| Formula | Symmetry | Case | Theory | Remark | Result | experiment |
|---|---|---|---|---|---|---|
| InLi | Pm$\bar{3}$m | - | DFT-PBE | - | bulk modulus B 33 GPa | bulk modulus 46 GPa (β-brass type, high-pressure phase, zero-pressure value from fit) |
| alpha-LiAlO2 | R-3m | - | DFT-PBEsol | - | static dielectric constant ε$_{0}$ 11.2 | - |
| Ti2CoAuP2 | Pmn21 | - | PET-OMat-S (machine-learned potential) | without LO-TO splitting | highest optical phonon frequency at Γ 353 1/cm | - |
| ordered Zr$_{0.5}$Ti$_{0.5}$Si$_{2}$ | F222 | under biaxial strain of +2.4% in the (001) plane | DFT (LDA) | - | mean density of states in a window of roughly ±0.2 eV centred on E$_{F}$ 0.355 states/eV per atom; avg. in-plane stress (+ = tension) 6.923 GPa | - |
| HgBa2CoO4 | P4/mmm | +1.5% uniaxial strain along [100], other dimensions held | PET-OMat-S (machine-learned potential) | - | strain energy per atom 1.299 meV per atom; σ (uniaxial, tension positive) 1.431 GPa | - |
| ordered W$_{0.75}$Mo$_{0.25}$S$_{0.5}$Se$_{1.5}$ | Pm | - | LAK | - | calculated min. direct gap 1.191 eV | - |
| MnFeAs | P-62m | -3% biaxial strain in the (10-10) plane | PET-OMat-S (machine-learned potential) | - | strain energy per atom 15.73 meV per atom; avg. in-plane stress (+ = tension) -6.848 GPa | - |
| KBBF (KBe2BO3F2) | R32 | -1.5% biaxial strain in the (0001) plane | DFT-PBE | - | strain energy per atom 4.787 meV per atom; avg. in-plane stress (+ = tension) -3.925 GPa | - |
| CoCu$_{5}$Ni$_{4}$ | P$\bar{6}$m2 | ε$_{biax}$ = -2.25% in the (0001) plane, all other strains zero | DFT-r2SCAN | doubtful | mean density of states in a window of roughly ±0.2 eV centred on E$_{F}$ 1.004 states/eV per atom | - |
| ordered Cd$_{0.8}$Hg$_{0.2}$Te | Imm2 | - | DFT-PBE | - | volume per atom 36.0 A^3/atom | - |
| LiNRu | P6$_{3}$mc | under biaxial strain of +0.8% in the (0001) plane | DFT (LDA) | - | calculated VBM–CBM gap 0.32 eV | - |
| rock-salt CSi | Fm$\bar{3}$m | - | DFT-PBE | - | polycrystalline P-wave velocity 11.29 km s⁻¹; polycrystalline transverse sound velocity 7.027 km s⁻¹; Debye temperature from elastic constants 1137 K | CSi (phase not stated): longitudinal speed of sound 12 km/s (ceramic, 298 K, hot-pressed), transverse speed of sound 7.74 km/s (ceramic, CSi-B grade, density 3.23 g/cm3), Debye temperature 1200 K (298 K) |
| ordered In$_{0.75}$Al$_{0.25}$N | Pm | -2% strain applied along the [100] axis | DFT-r2SCAN | - | volume per atom 14.1 A^3/atom | - |
| AlBNSb | Pmm2 | - | DFT-PBE | - | mean density of states in a window of roughly ±0.2 eV centred on E$_{F}$ 0.276 states/eV per atom; average electron speed at the Fermi level 6.719 10⁵ m/s | - |
| hexagonal K$_{3}$Sb | - | - | DFT-HSE06 | - | calculated VBM–CBM gap 0.94 eV | band gap 1.1 eV (α) |
| Ba2Al4AsP3 | P21 | -1.5% uniaxial strain along [100] | r2SCAN+D3(BJ)+SOC | - | hole effective mass m$_{h}$* harmonically averaged over directions 0.818 m₀ | - |
| P-AuBr | - | - | PBE+D3(BJ) | - | volume per atom 27.3 A^3/atom | volume 28.02 Å³/atom (diffraction) |
| BInPSb | Pmm2 | - | SCAN | - | mean density of states in a window of roughly ±0.2 eV centred on E$_{F}$ 0.415 states/eV per atom; average electron speed at the Fermi level 7.218 10⁵ m/s | - |
| ordered AlAs$_{0.5}$P$_{0.5}$ | P3m1 | - | DFT-r2SCAN | - | isotropic shear modulus μ (Hill approximation) 46.81 GPa; VRH-averaged elastic modulus E 118.2 GPa; elastic stiffness coefficient c$_{11}$ 152.0 GPa; elastic stiffness coefficient c$_{12}$ 55.91 GPa; elastic stiffness coefficient c$_{13}$ 38.98 GPa | - |
| HgS$_{4}$Se$_{2}$Zn$_{5}$ | Cm | under biaxial strain of +1.5% in the (001) plane | HSE06@PBE | - | calculated min. direct gap 1.822 eV | - |
| NbSi$_{4}$Ti$_{3}$ | Pmmm | - | SCAN | doubtful: it includes the strain energy of another functional's geometry | formation energy -0.48 eV/atom | - |
| Eu2GaAl3 | R-3m | -2.25% biaxial strain in the (0001) plane | MACE-MPA-0 (machine-learned potential) | - | volume per atom 21.0 A^3/atom | - |
| rhombohedral CsGeBr3 | R3m | +2% biaxial strain in the (0001) plane | DFT-PBE | - | length of lattice vector a 8.206 angstrom; cell parameter along the c axis 10.16 angstrom; mass density 3.742 g/cm³; average nearest-neighbour interatomic distance 2.875 angstrom; shortest Ge nearest-neighbour distance 2.566 angstrom; first-shell Ge bond distance (max.) 2.566 angstrom | unstrained CsGeBr3 (R3m): a = 7.905, c = 9.976 Å (powder X-ray diffraction) |
| Co$_{4}$N | Pm$\bar{3}$m | - | PET-OMat-S (machine-learned potential) | - | volume per atom 10.3 A^3/atom | - |